Simulation summary

When SnZnSe₂ (P6₃mc, No. 186) is calculated with rev-vdW-DF2, the computed band gap is 0.6 eV. When beta-MoSi2 (P6222) (-1.5% uniaxial strain along [11-20]) is calculated with HSE06, the volume is 13 Å³/atom. As measured, unstrained MoSi2 (I4/mmm) has a volume of 13.42 Å³/atom (diffraction). When Cu₂ZnCdGa₂S₆ (P1, No. 1) (+1.2% biaxial strain in the (001) plane) is calculated with PBEsol, the hole mass (harmonic mean over directions) is 0.301 m_e, the energy relative to the unstrained cell is 2.674 meV/atom and the mean in-plane stress, positive in tension is 1.817 GPa. We ran r2SCAN on Ta2Nb4As3P3 (Cm) and found that its computed band gap is 0.0 eV. We ran LDA on PbRh₂S₆ (P-31m, No. 162) (remark: doubtful: it includes the strain energy of another functional's geometry) and found that its energy of formation is -0.4 eV/atom. When Al₆PAs₂Sb₃ (P1, No. 1) (on the lattice of Ga6PAs2Sb3) is calculated with evGW@r²SCAN, the computed band gap is 1.4 eV. When ScMn₂Sn₂ (I4/mmm, No. 139) is calculated with MACE-MPA-0 (machine-learned potential) (remark: not the ground state), the elastic constant C44 is 44.47 GPa and the Poisson's ratio (Hill average) is 0.373. When Sr₂Ir₄InGe₃ (P-4m2, No. 115) is calculated with PBEsol, the volume is 19 Å³/atom. We ran PBEsol on WIrO₄ (Cmmm, No. 65) (-1% biaxial strain in the (100) plane) and found that its computed band gap is 0.0 eV. When MgLa₂ZrO₆ (R-3, No. 148) is calculated with MACE-MPA-0 (machine-learned potential), the lowest optical phonon at the zone centre (negative if imaginary) is -40.78 cm⁻¹. We ran MEAM (force field) on CrNi₇ (P4/mmm, No. 123) and found that its shear modulus (Hill average) is 85.15 GPa, its Young's modulus (Hill average) is 221.7 GPa, its elastic constant C11 is 328.5 GPa, its elastic constant C12 is 78.05 GPa, its elastic constant C13 is 153.0 GPa and its elastic constant C33 is 251.6 GPa. We ran rev-vdW-DF2 on HfSn₂S₅Se (Cm, No. 8) and found that its mean electron mass is 1.00 m_e. We ran PBEsol on ordered Cu₄Sn₀.₅Ge₀.₅ (P422, No. 89) (-0.5% uniaxial strain along [110]) and found that its volume is 14 Å³/atom. We ran PBEsol on BaSrRhGe (R3m, No. 160) and found that its energy of formation is -0.5 eV/atom. When Ti₃Ag₂ (I4/mmm, No. 139) is calculated with optB86b-vdW, the volume is 17 Å³/atom. When anti-CdI2-type Ti₂O (+6.75% shear strain between [0001] and [1-100]) is calculated with LDA, the density of states within about 0.2 eV of the Fermi level is 0.396 states/eV per atom, the mean Fermi velocity is 3.569 10⁵ m/s, the energy relative to the unstrained cell is 15.21 meV/atom and the shear stress is 4.852 GPa. We ran PBEsol on MnAuCu (I4mm, No. 107) (remark: without LO-TO splitting) and found that its top optical phonon is 223 cm-1. We ran r²SCAN+D3(BJ) on In₄Te₂SeS (R3m, No. 160) and found that its hole mass (harmonic mean over directions) is 0.187 m_e. When Ag2ZnSiTe4 (I-4) is calculated with PBEsol, the hole mass (harmonic mean over directions) is 0.157 m_e, the shear modulus (Hill average) is 18.37 GPa, the Young's modulus (Hill average) is 49.26 GPa, the elastic constant C11 is 68.89 GPa and the elastic constant C12 is 43.53 GPa. When CF₄ (Cmc2₁, No. 36) (at 1 GPa) is calculated with HSE06+D3, the computed band gap is 12.0 eV. When Ba₂YbTaO₆ (Fm-3m, No. 225) is calculated with r2SCAN, the volume is 15 Å³/atom. In experiments on it, the volume is 14.77 Å³/atom (diffraction). When C6H6 (Pbca) (+0.75% biaxial strain in the (010) plane) is calculated with r²SCAN+rVV10, the volume is 9 Å³/atom. Measurements on unstrained C6H6 (Pbca) find a volume of 10.30 Å³/atom (150 K, diffraction). When Ba₂Al₃FeO₈ (P3, No. 143) is calculated with MACE-MPA-0 (machine-learned potential) (remark: without LO-TO splitting), the top optical phonon is 907 cm-1. We ran PBEsol on ordered Mg₃Si₀.₅Ge₁.₅ (Cm, No. 8) and found that its density of states within about 0.4 eV of the Fermi level is 0.309 states/eV per atom and its energy relative to the Amm2 order is 0.287 meV/atom.